Q: What does GGA-PBEsol give for FeSb2 [Pnnm]?
A: The average volume per atom is 19.3 Å^3/atom.
In the lab, FeSb2 (Pnnm) shows a volume of 20.32 Å³/atom (diffraction).

Task: estimate the MACE-MPA-0+D3(BJ) (machine-learned potential) result for ordered CuIn$_{0.5}$Al$_{0.5}$O$_2$ [C2/m, no. 12].
Answer: average volume per atom 12.0 Å^3/atom

Task: estimate the r²SCAN result for ordered Zr$_{0.25}$Ti$_{0.75}$GeSi [C222, no. 21].
Answer: average volume per atom 15.5 Å^3/atom

Task: estimate the r²SCAN result for Al$_4$N$_3$P [P3m1, no. 156].
Answer: average volume per atom 12.5 Å^3/atom

Q: What does GGA-PBE give for AlGaO$_3$ [R$\bar{3}$, no. 148]?
A: The average volume per atom is 9.4 Å^3/atom.

Task: estimate the GGA-PBEsol result for Mg5S3Se2 [Cm].
Answer: average volume per atom 23.9 Å^3/atom

Q: What does GGA-PBE give for GaAl4P4As [Cm]?
A: The average volume per atom is 21.4 Å^3/atom.

Task: estimate the GGA-PBEsol result for γ′-AlPt$_3$.
Answer: average volume per atom 14.5 Å^3/atom

Task: estimate the GGA-PBE result for ordered InAs$_{0.5}$Sb$_{0.5}$ [P$\bar{4}$m2, no. 115].
Answer: average volume per atom 33.0 Å^3/atom

Q: What does GGA-PBEsol give for MgLi [R-3m]?
A: The average volume per atom is 19.8 Å^3/atom.

Task: estimate the rigid-ion Morse (force field) result for ordered Si$_{0.5}$Ge$_{0.5}$O$_2$ [I4$_1$md, no. 109].
Answer: average volume per atom 8.9 Å^3/atom

Q: What does GGA-PBE give for Ti3TlN [Pm-3m]?
A: The average volume per atom is 14.9 Å^3/atom.

Task: estimate the GGA-PBEsol result for GeSiN2O [Cm].
Answer: average volume per atom 12.8 Å^3/atom

Task: estimate the GGA-PBE result for NbHfN$_2$ [C2/m, no. 12].
Answer: average volume per atom 11.2 Å^3/atom

Task: estimate the r²SCAN result for NiCo$_2$Si$_6$ [I4/mmm, no. 139].
Answer: average volume per atom 12.6 Å^3/atom

Q: What does PET-OMAD-S (machine-learned potential) give for ordered Hf$_{0.5}$Ti$_{0.5}$N [P4/mmm, no. 123]?
A: The average volume per atom is 10.4 Å^3/atom.

Q: What does MEAM (force field) give for FeCo [Imma, no. 74]?
A: The average volume per atom is 11.6 Å^3/atom.
When FeCo (Pm-3m) is measured, the volume is 11.66 Å³/atom (diffraction).

Q: What does MACE-MPA-0 (machine-learned potential) give for Ru?
A: The average volume per atom is 13.9 Å^3/atom.
Measurements on Ru (P63/mmc) find a volume of 13.57 Å³/atom (diffraction).

Task: estimate the GGA-PBE result for ordered Al$_{1.5}$Ga$_{0.5}$NAs [Cmm2, no. 35].
Answer: average volume per atom 16.3 Å^3/atom

Task: estimate the GGA-PBEsol result for TiSn3S8 [R-3m].
Answer: average volume per atom 22.3 Å^3/atom

Q: What does SevenNet-l3i5 (machine-learned potential) give for Mo$_2$W [I4/mmm, no. 139]?
A: The average volume per atom is 16.0 Å^3/atom.

Task: estimate the PET-OMAD-S (machine-learned potential) result for Sn [P63/mmc].
Answer: average volume per atom 34.8 Å^3/atom
In the lab, Sn (I41/amd) shows a volume of 27.06 Å³/atom (298 K, diffraction).

Q: What does rigid-ion Morse (force field) give for ilmenite TiMgO$_3$?
A: The average volume per atom is 10.6 Å^3/atom.
Experimentally, it has a volume of 10.25 Å³/atom (diffraction).

Q: What does SevenNet-0 (machine-learned potential) give for Sr2TaTiO6 [Fm-3m]?
A: The average volume per atom is 12.9 Å^3/atom.